Calculated properties

Q: What does PET-OMat-S+D3(BJ) (machine-learned potential) give for Sc2GaAlN4 [P4/mmm] (-1.2% biaxial strain in the (001) plane)?
A: The elastic strain energy is 4.317 meV per atom and the average in-plane normal stress (+ tensile, − compressive) is -5.787 GPa.

Task: estimate the WC result for In6CdZn2W3 [Fmmm] (remark: doubtful: it includes the strain energy of another functional's geometry).
Answer: ΔHf 0.41 eV/atom

Q: What does RS-DDH give for BeInAlS4 [I-4]?
A: The calculated E_gap is 3.78 eV.

Q: What does optB88-vdW give for Bi3Mn6SeS2 [C2/m]?
A: The net magnetic moment μ is 2.08 μB per atom.

Q: What does HSE06 give for InCu2 [Cmcm] (under biaxial strain of +0.5% in the (001) plane)?
A: The density of electronic states g(E) within roughly 0.2 eV on either side of the Fermi level is 0.229 states/eV per atom, the elastic strain energy is 0.246 meV per atom and the average in-plane normal stress (+ tensile, − compressive) is 0.425 GPa.

Task: estimate the PBEsol result for ordered Cd0.2Zn0.8Te [R3m] (remark: doubtful).
Answer: static relative permittivity 11.7

Q: What does r2SCAN give for NiZn3Sr2Si4N2 [C222]?
A: The V/N is 16.2 A^3/atom.

Task: estimate the HSE12 result for Ni4PdMo [F-43m] (remark: without LO-TO splitting).
Answer: ω_max(Γ) 440 cm-1

Task: estimate the LDA result for GaPdSrBa [R3m].
Answer: density of electronic states g(E) within roughly 0.2 eV on either side of the Fermi level 0.981 states/eV per atom and ⟨vF⟩ 3.237 10⁵ m/s

Task: estimate the HSE06 result for HgCd3Se2Te2 [P3m1].
Answer: calculated E_gap 0.55 eV

Task: estimate the MACE-MPA-0 (machine-learned potential) result for ordered Mg0.5Hg0.5O [R-3m].
Answer: Voigt–Reuss–Hill shear modulus 29.76 GPa, polycrystalline Young's modulus (Hill) 80.16 GPa, single-crystal elastic constant C11 127.8 GPa, single-crystal elastic constant C12 39.73 GPa, single-crystal elastic constant C13 45.20 GPa and single-crystal elastic constant C33 341.7 GPa

Q: What does HSE06 give for PdSiGe [Pmn21]?
A: The calculated E_gap is 0.00 eV.

Q: What does rVV10 give for WZrS2Se2 [P3m1] (+1.6% biaxial strain in the (0001) plane)?
A: The V/N is 22.6 A^3/atom.

Q: What does r2SCAN give for HgPtTi [P4/nmm] (remark: without LO-TO splitting)?
A: The ω_max(Γ) is 257 cm-1.

Q: What does PET-OMAD-S (machine-learned potential) give for Zn2RuSc [I4/mmm]?
A: The bulk modulus B is 132 GPa.

Task: estimate the r2SCAN+D3(BJ) result for LiO2Cl [Cmcm] (at a pressure of 2 GPa).
Answer: lowest optical phonon frequency at Γ (imaginary shown as negative) 46.05 cm-1

Task: estimate the r2SCAN result for In3Ga3P4Sb2 [P3m1].
Answer: V/N 25.8 A^3/atom

When unstrained PbO2 (P42/mnm) is measured, the highest zone-centre phonon is 653 cm⁻¹ (Raman).
Task: estimate the PBEsol result for pyrite-type PbO2 [Pa-3] (+3% shear strain between [110] and [001]) (remark: without LO-TO splitting).
Answer: ω_max(Γ) 538 cm-1

Q: What does GW (G₀W₀@r2SCAN) give for AgNa2As [Cmcm] (constrained to the Na2AgSb lattice)?
A: The calculated E_gap is 1.17 eV.

Task: estimate the PBEsol result for Hf2V2C3 [I4/mmm].
Answer: lowest optical phonon frequency at Γ (imaginary shown as negative) 175.6 cm-1

When unstrained SnCdCu2Te4 (I-42m) is measured, the highest zone-centre phonon is 196 cm⁻¹ (powder, Raman).
Q: What does r2SCAN give for stannite-type SnCdCu2Te4 (+0.8% strain applied along the [001] axis) (remark: without LO-TO splitting)?
A: The ω_max(Γ) is 186 cm-1.

Task: estimate the PBEsol result for CaPN [P21/m].
Answer: ΔHf -0.94 eV/atom

Task: estimate the HISS result for ordered InP0.5As0.5 [P3m1].
Answer: calculated lowest direct band-gap energy E_dir 1.287 eV

Q: What does r2SCAN give for SnSiS2Se2 [C2] (on the lattice of GeSiS2Se2)?
A: The mean NN distance is 2.218 angstrom and the mean distance d_avg of the 4 nearest atoms from the Sn site is 2.475 angstrom.